Simulation summary

r2SCAN shifted to the HSE06 gap run on CaGa4S7 [Pmn21] finished: direct optical absorption onset E_onset at 1 μm⁻¹ = 4.03 eV, calculated offset of the absorption onset above the band gap = 0.24 eV, direct optical absorption onset E_onset at 10 μm⁻¹ = 4.46 eV, α_dir(589 nm) = 0.00 per μm, ideal solar cell efficiency for a 0.5 μm thick absorber with direct absorption only = 0.1 %
r2SCAN+rVV10 run on monoclinic hafnium iodide [C2/c] finished: volume = 40.3 Å3/atom; vs expt.: volume 40.23 Å³/atom (diffraction)
r2SCAN+rVV10 run on Ba3SbO [Pm-3m] finished: optical dielectric constant (real part, 633 nm) = 3.7, ε″(633 nm) = 1.3
hybrid DFT (HSE06) run on orthorhombic RaNiF4 [Cmc2_1] finished: calculated bandgap energy = 6.11 eV